Measurements on Ti (P6/mmm) find a bulk modulus of 107 GPa (equation of state from high pressure-temperature diffraction).
Task: estimate the DFT (r2SCAN) result for ω-Ti.
Answer: bulk modulus K 119 GPa